Computed values

MnCaCsCl6 (space group No. 5) by HSE12 → largest spin moment on one atom 3.891 μB
PtMnBaO6 (space group No. 149) by DFT (PBEsol) (remark: doubtful: the moment doesn't fit the electron count, so bands are partly filled on this k-mesh) → largest spin moment on one atom 1.705 μB
(010)-oriented Nb2Cu3O8 surface (space group No. 2), 4.8 Å film by HSE06 hybrid DFT (remark: not the ground state) → largest spin moment on one atom 0.751 μB
Fr2CdSe2 (space group Ibam), neutral H interstitial, 30-atom cell by v2-sregTM (remark: doubtful: differences from other cells or methods may come from unequal k-meshes, smearings or other settings) → largest spin moment on one atom 0.300 μB
wolframite-type MgMoO4 (space group P2/c), Ge substituting for O (next to 1 Mg and 2 Mo), 1 in 16 by DFT (PBEsol) (remark: doubtful: two programs disagree under PBEsol) → largest spin moment on one atom 0.353 μB
VMoTaO6 (space group P-421m), (100) surface, 4.8 Å film by HSE06 hybrid DFT (remark: doubtful: differences from other cells or methods may come from unequal k-meshes, smearings or other settings) → largest spin moment on one atom 1.431 μB
FeCs4O3 (space group No. 2) by MS-PBEl → largest spin moment on one atom 3.392 μB
SrMnZrN3 (space group P21/m), (110) surface, 9.0 Å film by DFT (PBEsol) → largest spin moment on one atom 1.485 μB
beta-Co2As2O7 (space group C2/m), (110) surface, 14.9 Å film by r2SCAN meta-GGA → largest spin moment on one atom 2.674 μB
(001)-oriented Fe2GeO5 surface (space group No. 63), 14.2 Å film by r2SCAN meta-GGA → largest spin moment on one atom 4.001 μB, density of states within about 0.2 eV of the Fermi level 0.200 states/eV per atom, spin polarisation near the Fermi level -80.36 %
(001)-oriented clinopyroxene cobalt metagermanate surface, 7.4 Å film by DFT (PBEsol) → largest spin moment on one atom 2.479 μB
FeInCu2Se4 (space group No. 121) by HSE06 hybrid DFT → largest spin moment on one atom 3.816 μB
Cu2MgO4 (space group No. 74) by HSE06 hybrid DFT → largest spin moment on one atom 0.793 μB
Pr2O2Te (space group I4/mmm), (101) surface, 3.8 Å film by r2SCAN meta-GGA → largest spin moment on one atom 1.863 μB
tolbachite (copper dichloride), atomically thin sheet, 1 layer by rev-vdW-DF2 → largest spin moment on one atom 0.470 μB
Ni2AsPO8 (space group No. 44) by r2SCAN meta-GGA → largest spin moment on one atom 1.002 μB
(110)-oriented MnInScSe3 surface (space group No. 63), 11.1 Å film by HISS (remark: not the ground state) → largest spin moment on one atom 4.405 μB
Ni3MnSe6 (space group No. 148) by HSE06 hybrid DFT (remark: doubtful) → largest spin moment on one atom 3.711 μB
NiCo5Fe6, film, in (10-10) orientation,, about 10 Å thick ({211} on the underlying cubic axes), with Ru for the outermost Fe by HSE06 hybrid DFT → largest spin moment on one atom 3.357 μB
Bi2CuO4 (space group P4/ncc) by AM05 (remark: not the ground state; doubtful: the moment doesn't fit the electron count, so bands are partly filled on this k-mesh) → largest spin moment on one atom 0.442 μB [lab value: ordered moment 0.93 μB (for Cu, 1.5 K, neutron powder diffraction)]
TiAgF6 (space group P-1) by r2SCAN+D3(BJ)-ATM → largest spin moment on one atom 0.647 μB
NiCoCa2O2 (space group No. 121) by HISS → largest spin moment on one atom 1.250 μB
LiCoPO4 (space group C2/c) by DFT (PBEsol) → largest spin moment on one atom 2.548 μB [lab value: LiCoPO4 (olivine, orthorhombic, Pnma): ordered moment 3.54 μB (single crystal, for Co, 2 K, single-crystal neutron diffraction)]
Fe (elemental iron) (space group No. 225), (111) surface plane, 5.9 Å film by DFT-LDA (remark: doubtful) → largest spin moment on one atom 0.001 μB